Calculated properties

PET-OMat-S (machine-learned potential) predicts that ordered Al0.375Ga0.625P0.25Sb0.75 in Pm has a B0 of 51 GPa. PET-OMat-S (machine-learned potential) predicts that Sc2V2As3PO16 in Cm has a B0 of 84 GPa. PET-OMat-S (machine-learned potential) gives W3Ta2NbPt6 in C2/m a B0 of 255 GPa. PET-OMat-S (machine-learned potential) predicts that Ru4CoNi3Al8 in I4/mmm has a B0 of 182 GPa. MACE-MPA-0 (machine-learned potential) gives AgSO4 in I-4 (remark: doubtful: it relaxed to a cell whose proportions differ from the given one's by over 8%) a B0 of 16 GPa. PET-OMat-S+D3(BJ) (machine-learned potential) gives ordered SnS0.5Se1.5 in Pmn21 a B0 of 36 GPa. PET-OMat-S (machine-learned potential) gives PdZnIn4 in P4/mmm a B0 of 46 GPa. EAM (force field) predicts that TiMo6 in Fmmm has a B0 of 230 GPa. HSE06 gives TaSiGe in P3112 a B0 of 184 GPa. rVV10 predicts that PtTeSeS3 in P1 has a B0 of 33 GPa. PBEsol predicts that zincite (ZnO) has a B0 of 145 GPa. Experimentally, it has a bulk modulus of 143 GPa. Stillinger-Weber (force field) predicts that Zn3Hg4STe6 in Cm has a B0 of 50 GPa.